crystal & space group & functional & rigidity modulus [GPa] & E [GPa] & Poisson's coefficient ν & mass density [g/cm³] & inverse volume compressibility [GPa] & universal anisotropy index A^U & measured \\
\hline
lutetium boride LuB12 & #225 & DFT-r2SCAN & 209 & 480 & 0.14 & 4.91 & 225 & 0.27 & density = 4.868 g/cm³ (UB12 type, powder, X-ray density), bulk modulus = 224.9 GPa (experimental value quoted from Czopnik et al.) \\
ordered MgSnAs0.5P1.5 & #5 & r2SCAN+rVV10 & 27.8 & 72.5 & 0.30 & 3.71 & 61.8 & 0.81 & - \\
intermetallic NbNi6Al & #187 & DFT-r2SCAN & 89.5 & 236 & 0.32 & 8.52 & 218 & 0.43 & - \\
BaMo2O3(PO4)(P2O7) & #9 & r2SCAN+U & 38.9 & 95.5 & 0.23 & 3.94 & 56.6 & 0.72 & - \\